When Sr<sub>2</sub>CdZnO<sub>2</sub>Se<sub>2</sub> in P3m1 (using the Sr<sub>2</sub>CdZnO<sub>2</sub>S<sub>2</sub> cell parameters) is calculated with HSE06, the C<sub>13</sub> is 59.52 GPa, the C<sub>33</sub> is 100.0 GPa, the C<sub>44</sub> is 33.79 GPa, the Poisson's ratio from the Hill-averaged bulk and shear moduli is 0.334, the longitudinal sound speed in the polycrystalline material is 4.667 km s⁻¹ and the transverse acoustic velocity v<sub>T</sub> in polycrystalline form is 2.330 km s⁻¹.
We ran PBEsol on potassium manganese chloride in Pm-3m (-2% biaxial strain parallel to (111)) (remark: doubtful) and found that its conduction-band effective mass is 2.46 m₀.
We ran HSE06 on CsFeO<sub>6</sub>I in P312 (under an applied pressure of 5 GPa) and found that its net magnetization is 0.22 Bohr magnetons per atom.
We ran optB88-vdW on Ca<sub>2</sub>OsBiO<sub>6</sub> in R-3 and found that its largest local spin magnetic moment μ<sub>spin</sub> is 1.784 Bohr magnetons.
We ran r2SCAN on Mg<sub>2</sub>Sn<sub>5</sub>S<sub>5</sub>Se<sub>2</sub> in R3m and found that its near-Fermi-level density of states (DOS, window half-width ≈ 0.4 eV) is 0.053 states/eV per atom.
When C<sub>4</sub>H<sub>10</sub>Se in P2<sub>1</sub> (under an applied pressure of 4 GPa) is calculated with HSE06+D3(BJ), the volume is 7.4 Å³/atom.
When RbUF6 in R-3 is calculated with HSE06, the theoretical VBM–CBM gap is 4.34 eV.
We ran HSE06 on Ti<sub>3</sub>Te in Pm-3n (ε_[001] = +2%, uniaxial) and found that its near-Fermi-level density of states (DOS, window half-width ≈ 0.2 eV) is 1.057 states/eV per atom, its ΔE vs. the undeformed cell is -0.426 meV per atom and its applied uniaxial stress (σ > 0 for tension) is 1.042 GPa.
We ran PET-OMAD-S (machine-learned potential) on Nb3TiB2Sn2 in P3m1 and found that its Hill shear modulus is 76.26 GPa, its polycrystalline Young's modulus (Hill) is 192.6 GPa, its C<sub>11</sub> is 219.7 GPa, its C<sub>12</sub> is 87.57 GPa, its C<sub>13</sub> is 96.06 GPa and its C<sub>33</sub> is 217.1 GPa.
When B2AsN in R3m is calculated with HSE06 (remark: doubtful), the theoretical minimum direct band gap is 0.701 eV.
We ran MS-PBEl on Pb2Sn2Se3Te in Amm2 and found that its theoretical VBM–CBM gap is 0.16 eV.
When BaAl4O7 in C2/c (+1.2% uniaxial strain along [001]) is calculated with HSE06, the lattice constant a is 13.20 Å, the lattice parameter b is 9.215 Å, the cell parameter along the c axis is 5.685 Å, the density is 3.554 g/cm³, the average nearest-neighbour interatomic distance is 1.825 Å and the shortest Al–neighbor distance in the first coordination shell is 1.722 Å.
We ran r2SCAN on ScZr2In3 in Cmmm (-1.2% biaxial strain in the (010) plane) and found that its near-Fermi-level density of states (DOS, window half-width ≈ 0.2 eV) is 0.731 states/eV per atom, its ΔE vs. the undeformed cell is 3.294 meV per atom and its average in-plane stress (σ<sub>xx</sub> + σ<sub>yy</sub>)/2 (tensile > 0) is -1.942 GPa.
When C<sub>2</sub>N<sub>2</sub>S in Cmce is calculated with LDA, the volume is 17.4 Å³/atom. Experimentally, C2N2S (Pbca) has a volume of 18.88 Å³/atom (diffraction).
We ran rev-vdW-DF2 on ZrTaNi<sub>4</sub>Te<sub>6</sub> in Pm and found that its near-Fermi-level density of states (DOS, window half-width ≈ 0.4 eV) is 0.723 states/eV per atom.
We ran HSE06 on CaOF in C2/m and found that its lattice constant a is 6.430 Å, its lattice parameter b is 3.926 Å, its cell parameter along the c axis is 6.331 Å, its density is 3.150 g/cm³, its average nearest-neighbour interatomic distance is 2.051 Å and its lattice parameter β (conventional cell) is 97.95 °.
We ran BLYP on HgSnZn<sub>2</sub>Te<sub>4</sub> in C2/m (remark: doubtful: it includes the strain energy of another functional's geometry) and found that its heat of formation is -0.20 eV per atom.
When Ca<sub>3</sub>Sb<sub>2</sub>P in P-62m is calculated with MACE-MPA-0 (machine-learned potential), the C<sub>44</sub> is 20.05 GPa, the Poisson's ratio from the Hill-averaged bulk and shear moduli is 0.280, the longitudinal sound speed in the polycrystalline material is 4.255 km s⁻¹, the transverse acoustic velocity v<sub>T</sub> in polycrystalline form is 2.351 km s⁻¹ and the θ<sub>D</sub> from elastic constants is 251.7 K.
When silver dicyanamide in Pnma (-1.5% biaxial strain parallel to (001)) is calculated with SevenNet-l3i5 (machine-learned potential) (remark: doubtful: it relaxed to a cell whose proportions differ from the given one's by over 8%), the ΔE vs. the undeformed cell is 0.393 meV per atom and the average in-plane stress (σ<sub>xx</sub> + σ<sub>yy</sub>)/2 (tensile > 0) is -0.223 GPa.
When GeSc<sub>4</sub>Se<sub>7</sub> in P-3m1 is calculated with r2SCAN+rVV10, the volume is 24.0 Å³/atom.
When TaCr2AlC2 in P63/mmc is calculated with r2SCAN, the near-Fermi-level density of states (DOS, window half-width ≈ 0.4 eV) is 0.331 states/eV per atom, the spin polarisation near the Fermi level is 9.57 %, the Hill shear modulus is 113.4 GPa, the polycrystalline Young's modulus (Hill) is 281.5 GPa, the C<sub>11</sub> is 347.1 GPa and the C<sub>12</sub> is 123.0 GPa.
We ran MS0 on cinnabar (mercuric sulfide) (applied [1-100]–[11-20] shear of +1.5%) and found that its conduction-band effective mass is 0.72 m₀. In the lab, unstrained HgS (sphalerite, F-43m) shows an electron mass of 0.045 m_e.
When Ru3Co2NiAl2 in P4/mmm is calculated with PET-OMat-S (machine-learned potential), the volume is 12.6 Å³/atom.
When C4MnNS5 in C2/c (at 2 GPa) is calculated with LDA, the directionally averaged hole effective mass (harmonic mean) is 1.185 m₀.